Calculated properties

| Crystal | Symmetry | System | Theory | Remark | Result | measured |
|---|---|---|---|---|---|---|
| MnP-type palladium monosilicide | Pnma | (010) in-plane biaxial strain of +2.4% | DFT-PBEsol | - | D(E) averaged from about 0.2 eV below to about 0.2 eV above E$_F$ 0.275 states/eV per atom; E(ε) − E(0) 6.100 meV per atom; mean in-plane stress σ$_∥$ (positive = tensile) 2.520 GPa | - |
| Pb6ZnS7 | R-3m | - | DFT-PBEsol | - | mean atomic volume 24.1 Å^3/atom | - |
| 3R-molybdenum disulfide | R3m | (0001) in-plane biaxial strain of +1.5% | GFN1-xTB (tight binding) | doubtful: it relaxed to a cell whose proportions differ from the given one's by over 8% | E(ε) − E(0) 4.665 meV per atom; mean in-plane stress σ$_∥$ (positive = tensile) 2.729 GPa | - |
| tetragonal Tl$_2$SbBi | P$\bar{4}$m2 | - | SevenNet-l3i5 (machine-learned potential) | - | compression modulus 25 GPa | - |
| MnZn | Pm-3m | - | RPBE | not the ground state | mean atomic volume 14.2 Å^3/atom | volume = 14.47 Å³/atom (diffraction) |
| cubic cadmium fluoride | - | under 4 GPa | DFT-r2SCAN | - | mean atomic volume 12.7 Å^3/atom | CdF2 (Fm-3m) at ambient pressure: volume = 13.03 Å³/atom (diffraction) |
| tetragonal Pb$_2$HgH$_6$ | I4/mmm | - | DFT-HSE06 | - | computed E$_{gap}$ 0.00 eV | - |
| wurtzite-stannite MgCu$_2$SiS$_4$ | - | - | PET-OMat-S (machine-learned potential) | - | mean atomic volume 19.0 Å^3/atom | volume = 18.83 Å³/atom (293 K, diffraction) |
| GeSnS2 | P4mm | - | rev-vdW-DF2 | doubtful: the gap is so narrow that the bands may be inverted | hole effective mass m$_h$* harmonically averaged over directions 0.436 m₀ | - |
| trigonal Lu$_2$ScZn$_9$ | P$\bar{3}$m1 | - | PW91 | doubtful: it includes the strain energy of another functional's geometry | ΔH$_f$ -0.22 eV per atom | - |
| hexagonal PbTe (lead telluride) | P6$_3$/mmc | (0001) biaxial strain, ε$_∥$ = -4.5%, ε$_⊥$ = 0 | CHGNet 0.3.0 (machine-learned potential) | - | minimum optical phonon frequency ω$_{min}$ at the Γ point (imaginary modes negative) 31.38 cm-1 | - |
| zincochromite (zinc chromite) | - | (001) in-plane biaxial strain of -2.4% | LDA+U | not the ground state | magnetic moment 0.86 Bohr magnetons per atom | - |